According to GGA-PBE, a (001) film of MgSiO3 (about 7 Å thick, with Se for the outermost O) has an E_vac − E_VBM of 4.9 eV.

At the GGA-PBEsol level, the (112̄0) surface of AlBNP in No. 156 (thickness t = 7.9 Å) shows an E_vac − E_VBM of 5.2 eV.

At the GGA-PBE level, the (010) surface of NiMg₃C₄ in No. 71 (thickness t = 8.6 Å) shows an E_vac − E_VBM of 4.1 eV.

At the PBEsol+D3 level, the (001) surface of stishovite (SiO2) in P42/mnm (9.4 Å film) shows an E_vac − E_VBM of 6.6 eV. Experimentally, SiO2 (amorphous) has an ionisation energy of 9.4 eV.

At the LDA level, the (11-20) surface of Al2NP in P3m1 (8.6 Å film) shows an E_vac − E_VBM of 5.2 eV.

At the LDA level, the (100) surface of monoclinic Ga₂O₃ (thickness t = 12.1 Å) shows an E_vac − E_VBM of 7.5 eV.

At the HSE level, the (001) surface of ordered Sn₀.₅Ge₀.₅O₂ in No. 113 (thickness t = 12.2 Å) shows an E_vac − E_VBM of 7.1 eV.

According to HSE, the (100) surface of SiGe in Pnma (16.3 Å film, hydrogen-capped) has an E_vac − E_VBM of 4.7 eV.

At the HSEsol level, an atomically thin sheet of Cd₂SbPS₆ in No. 8 (2-layer) (remark: doubtful) shows an E_vac − E_VBM of 6.7 eV.

At the PBE0@PBE level, the (010) surface of ordered ZnS₀.₅Se₀.₅ in No. 26 (thickness t = 20.2 Å) shows an E_vac − E_VBM of 6.8 eV.

At the BLYP level, the (010) surface of ordered Sn₀.₅Ge₀.₅S₀.₅Te₀.₅ in No. 8 (thickness t = 4.2 Å) shows an E_vac − E_VBM of 4.6 eV.

According to LDA, the (112̄0) surface of BiKS₂ in No. 166 (thickness t = 6.1 Å) has an E_vac − E_VBM of 4.5 eV.

At the HSE level, the (112̄0) surface of CuPt-ordered Ga₀.₅Al₀.₅As (thickness t = 8.0 Å) shows an E_vac − E_VBM of 5.6 eV.

At the SCAN level, the (001) surface of B1 PbS (thickness t = 15.0 Å) shows an E_vac − E_VBM of 4.6 eV. Experiment gives PbS (Fm-3m) an ionisation energy of 5 eV (photoemission threshold).

According to GGA-PBE, the (110) surface of CoCs₃F₆ in No. 225 (thickness t = 6.8 Å) (remark: not the ground state) has an E_vac − E_VBM of 4.5 eV.

At the HSE level, an atomically thin sheet of Bi₂ZnTe₄ in No. 166 (2-layer) shows an E_vac − E_VBM of 5.0 eV.

According to GGA-PBEsol, the (001) surface of paracostibite CoSbS (thickness t = 11.5 Å) has an E_vac − E_VBM of 4.7 eV.

According to LDA, the (110) surface of zinc-blende ZnS in No. 216 (thickness t = 5.7 Å) has an E_vac − E_VBM of 6.2 eV. In the lab, it shows an ionisation energy of 7.5 eV ((110) face, photoemission).

According to r²SCAN+D4, an atomically thin sheet of CdCl₂ in No. 166 (1-layer-thick film) has an E_vac − E_VBM of 8.4 eV.

According to GGA-PBEsol, the (110) surface of sinoite (Si₂N₂O) (thickness t = 9.4 Å) has an E_vac − E_VBM of 6.7 eV.

According to r²SCAN, the (010) surface of baddeleyite-type HfO₂ (thickness t = 10.3 Å) has an E_vac − E_VBM of 3.8 eV.

At the PBE+U+D3 level, the (100) surface of LaCuOSe in P4/nmm (6.0 Å film) shows an E_vac − E_VBM of 3.4 eV.

At the GGA-PBE level, the (010) surface of GaIn₂YN₄ in No. 8 (thickness t = 5.4 Å) shows an E_vac − E_VBM of 4.4 eV.

According to r²SCAN, the (112̄0) surface of ordered Ga₀.₈Al₀.₂As in No. 8 (thickness t = 8.1 Å) has an E_vac − E_VBM of 5.3 eV.